First-principles data

Compound & Space group & Case & Method & Remark & Result & measured \\
\hline
AlSiP & P3m1, no. 156 & uniaxial strain ε = -1.5% along [0001] & DFT-PBEsol & - & volume 20.2 Å³ per atom & - \\
Pb3SiGe4 & Amm2, no. 38 & - & r2SCAN+rVV10+SOC & - & formation energy 0.28 eV per atom & - \\
Cs2TeF4Cl2 & I4/mmm, no. 139 & - & DFT-PBEsol & without LO-TO splitting & highest zone-center phonon 477 cm⁻¹ & - \\
SrAgIrGe2 & I-4m2 & - & DFT (r2SCAN) & - & phonon-limited resistivity at 300 K 27.5 μΩ cm & - \\
MgLiN & P42/mmc & - & hybrid DFT (HSE06) & - & calculated smallest direct gap 2.061 eV & MgLiN (alloy, Fm-3m): band gap = 3.2 eV (photoacoustic spectroscopy) \\
TaCr2N & Cmmm & - & DFT (r2SCAN) & without LO-TO splitting & highest zone-center phonon 637 cm⁻¹ & - \\
Mg2CdO3 & P-3m1, no. 164 & - & DFT (LDA) & - & calculated smallest direct gap 2.365 eV & - \\
lithium niobate-type MgTiO3 & - & ε_biax = +2% in the (10-10) plane & optPBE-vdW & - & calculated smallest direct gap 3.498 eV & unstrained MgTiO3 (R-3): band gap = 3.7 eV (298 K) \\
KBC & P-6m2, no. 187 & - & hybrid DFT (HSE06) & - & formation energy 0.25 eV per atom & - \\
NbW2Mo & F-43m, no. 216 & - & DFT (LDA) & - & volume 15.7 Å³ per atom & - \\
SrZrSi2O7 & C2, no. 5 & ε_biax = +1% in the (001) plane & HSEsol & - & calculated smallest direct gap 6.357 eV & - \\
SrCa2LaNi & P4/mmm & - & hybrid DFT (HSE06) & - & lowest optical phonon at the zone centre (negative if imaginary) 58.49 cm⁻¹ & - \\
M-type LuTaO4 & C2/c & -1.5% uniaxial strain along [001], other dimensions held & DFT-PBEsol & - & calculated band gap 3.98 eV & - \\
TlMgScCl6 & P312, no. 149 & - & DFT (r2SCAN) & - & density 3.112 g/cm³; mean distance to the nearest neighbour 2.578 Å; lattice constant a 6.512 Å; lattice constant c 7.067 Å; mean distance from the Sc site to its 6 nearest neighbours 2.497 Å & - \\
ordered ZnS0.5Te0.5 & P3m1, no. 156 & - & GW (G0W0 from HSE06) & - & calculated smallest direct gap 1.748 eV & - \\
LaZr2Zn & P4/mmm, no. 123 & - & r2SCAN+D3(BJ)-ATM & - & density of states within about 0.2 eV of the Fermi level 0.632 states/eV per atom; mean Fermi velocity 3.567 10⁵ m/s & - \\